Crystal; Space group; System; Theory; Calculated direct gap E_g,dir [eV]; measured
Cs3AlF6 (tricesium hexafluoroaluminate); I4/m, tetragonal; -; LDA; 6.062; -
C2HgN2O2; Cmce, orthorhombic; at 3 GPa; LDA; 3.685; C2HgN2O2 (Cmce) at ambient pressure: optical gap = 4.4 eV (optical measurement)